Simulation summary

BaPtSi (P213) | PBEsol | density of electronic states g(E) within roughly 0.4 eV on either side of the Fermi level: 0.270 states/eV per atom
Zr$_3$CN$_2$ (C2/m, No. 12), uniaxially strained by +3% along [100] | rSCAN | density of electronic states g(E) within roughly 0.4 eV on either side of the Fermi level: 0.289 states/eV per atom
FeSb (Cmcm) | PBEsol | density of electronic states g(E) within roughly 0.4 eV on either side of the Fermi level: 0.836 states/eV per atom | largest local magnetic moment (spin contribution): 1.440 μB
WMo2N3 (P-3m1) | PBEsol | density of electronic states g(E) within roughly 0.4 eV on either side of the Fermi level: 0.453 states/eV per atom | relative energy E$_{rel}$ (reference: P$\bar{6}$m2 ordering): -2.145 meV/atom
orthorhombic SrRuO$_3$, shear strain of +1.5% between the [010] and [001] directions | PBEsol | density of electronic states g(E) within roughly 0.4 eV on either side of the Fermi level: 0.496 states/eV per atom | spin polarisation of the electronic states near the Fermi level: -26.50 % | largest local magnetic moment (spin contribution): 1.023 μB | strain energy E$_s$: 0.594 meV/atom | shear stress τ: 1.052 GPa [expt.: unstrained SrRuO3 (Pnma): ordered moment 1.4 μB (for Ru, neutron powder diffraction)]
YBi2 (Cmce) | LAK | density of electronic states g(E) within roughly 0.4 eV on either side of the Fermi level: 0.359 states/eV per atom
InLiS (C2/m, No. 12), at 4 gigapascals | r2SCAN | density of electronic states g(E) within roughly 0.4 eV on either side of the Fermi level: 0.123 states/eV per atom
Ta$_2$Mo$_4$CN$_5$ (P3m1, No. 156), (0001) plane strained biaxially by +2%, remaining dimensions unchanged | PBEsol | density of electronic states g(E) within roughly 0.4 eV on either side of the Fermi level: 0.417 states/eV per atom
Fe$_6$Co$_5$Ni (Pmmm, No. 47), uniaxially strained by +0.8% along [010] | PBE | density of electronic states g(E) within roughly 0.4 eV on either side of the Fermi level: 0.842 states/eV per atom | spin polarisation of the electronic states near the Fermi level: -62.59 % | largest local magnetic moment (spin contribution): 2.808 μB | strain energy E$_s$: 0.293 meV/atom | applied uniaxial stress (σ > 0 for tension): 0.915 GPa
Pb$_2$Si$_4$C$_3$Ge$_3$ (P3m1, No. 156), fixed Sn$_2$Si$_4$C$_3$Ge$_3$ cell | PBEsol | density of electronic states g(E) within roughly 0.4 eV on either side of the Fermi level: 0.132 states/eV per atom
Re$_4$S$_5$Se$_3$ (P3m1, No. 156) | r2SCAN | density of electronic states g(E) within roughly 0.4 eV on either side of the Fermi level: 0.729 states/eV per atom
ZrTaNbN$_3$ (C2/c, No. 15) | LDA | density of electronic states g(E) within roughly 0.4 eV on either side of the Fermi level: 0.332 states/eV per atom
CrNbN$_2$ (P4/mmm, No. 123), spin polarisation off | AM05 | density of electronic states g(E) within roughly 0.4 eV on either side of the Fermi level: 0.988 states/eV per atom
Cu3Au-type MnZn$_3$, ferromagnetic (001) planes stacked antiferromagnetically | RPBE | density of electronic states g(E) within roughly 0.4 eV on either side of the Fermi level: 0.430 states/eV per atom | largest local magnetic moment (spin contribution): 2.953 μB [expt.: MnZn3 (α): ordered moment 2.5 μB (for Mn, neutron diffraction)]
Ge$_5$CSi$_{10}$ (P1, No. 1) | GFN1-xTB (tight binding) | density of electronic states g(E) within roughly 0.4 eV on either side of the Fermi level: 0.278 states/eV per atom
FeNbTe4 (Pm) | rev-vdW-DF2 | density of electronic states g(E) within roughly 0.4 eV on either side of the Fermi level: 0.673 states/eV per atom
Cu2SbBr (P3m1) | PBE+D3(BJ) | density of electronic states g(E) within roughly 0.4 eV on either side of the Fermi level: 0.413 states/eV per atom
Zr$_4$Nb$_2$CN$_5$ (Pm, No. 6), +1% (100) biaxial strain | PBEsol | density of electronic states g(E) within roughly 0.4 eV on either side of the Fermi level: 0.346 states/eV per atom | strain energy E$_s$: 3.569 meV/atom | mean in-plane stress σ$_∥$ (positive = tensile): 5.085 GPa
AuGaGeTe$_4$ (Ama2, No. 40) | PBEsol | density of electronic states g(E) within roughly 0.4 eV on either side of the Fermi level: 0.498 states/eV per atom
Cu2SnS3 (Cm), +1% uniaxial strain along [100] | r2SCAN | density of electronic states g(E) within roughly 0.4 eV on either side of the Fermi level: 0.325 states/eV per atom | strain energy E$_s$: 0.309 meV/atom | applied uniaxial stress (σ > 0 for tension): 0.554 GPa
Sr$_4$SbNbS$_8$ (C2/m, No. 12) | r2SCAN (remark: doubtful: the average over energy may be far from the value at the Fermi level itself, and can even change the other way) | density of electronic states g(E) within roughly 0.4 eV on either side of the Fermi level: 0.181 states/eV per atom
ZrTiMo$_4$N$_6$ (P$\bar{3}$m1, No. 164), (0001) plane strained biaxially by +2.25%, remaining dimensions unchanged | PBEsol | density of electronic states g(E) within roughly 0.4 eV on either side of the Fermi level: 0.401 states/eV per atom | strain energy E$_s$: 21.97 meV/atom | mean in-plane stress σ$_∥$ (positive = tensile): 14.95 GPa
TaNbC (P3m1, No. 156), uniaxially strained by -1.5% along [0001] | PW91 | density of electronic states g(E) within roughly 0.4 eV on either side of the Fermi level: 0.397 states/eV per atom
Mn$_2$SSe (R$\bar{3}$m, No. 166), FM spin arrangement | RPBE | density of electronic states g(E) within roughly 0.4 eV on either side of the Fermi level: 0.513 states/eV per atom | spin polarisation of the electronic states near the Fermi level: -8.35 % | largest local magnetic moment (spin contribution): 4.153 μB
FeZnAsCl (Cm, No. 8), +2.4% (001) biaxial strain | PBE (remark: doubtful) | density of electronic states g(E) within roughly 0.4 eV on either side of the Fermi level: 0.729 states/eV per atom
TiV2NbO8 (C2/m) | PBEsol | density of electronic states g(E) within roughly 0.4 eV on either side of the Fermi level: 0.489 states/eV per atom | spin polarisation of the electronic states near the Fermi level: 91.38 % | largest local magnetic moment (spin contribution): 1.323 μB
RuNb$_3$O$_8$ (R$\bar{3}$, No. 148) | r2SCAN (remark: doubtful: the average over energy may be far from the value at the Fermi level itself, and can even change the other way) | density of electronic states g(E) within roughly 0.4 eV on either side of the Fermi level: 0.537 states/eV per atom
CoPtSi2 (Pm), at 3 GPa | r2SCAN | density of electronic states g(E) within roughly 0.4 eV on either side of the Fermi level: 0.204 states/eV per atom
CaMn$_2$P$_2$ (P$\bar{3}$m1, No. 164), FM spin arrangement | PBEsol | density of electronic states g(E) within roughly 0.4 eV on either side of the Fermi level: 0.724 states/eV per atom | spin polarisation of the electronic states near the Fermi level: -1.11 % | largest local magnetic moment (spin contribution): 1.725 μB
HfMo$_2$N$_3$ (P$\bar{6}$m2, No. 187), +3% (10$\bar{1}$0) biaxial strain | PBE | density of electronic states g(E) within roughly 0.4 eV on either side of the Fermi level: 0.445 states/eV per atom | strain energy E$_s$: 38.34 meV/atom | mean in-plane stress σ$_∥$ (positive = tensile): 18.38 GPa
Y$_5$Pb$_3$ (P6$_3$/mcm, No. 193), +3% (10$\bar{1}$0) biaxial strain | optB86b-vdW | density of electronic states g(E) within roughly 0.4 eV on either side of the Fermi level: 0.701 states/eV per atom
HfZrMo$_4$N$_6$ (C2/m, No. 12) | revPBE | density of electronic states g(E) within roughly 0.4 eV on either side of the Fermi level: 0.497 states/eV per atom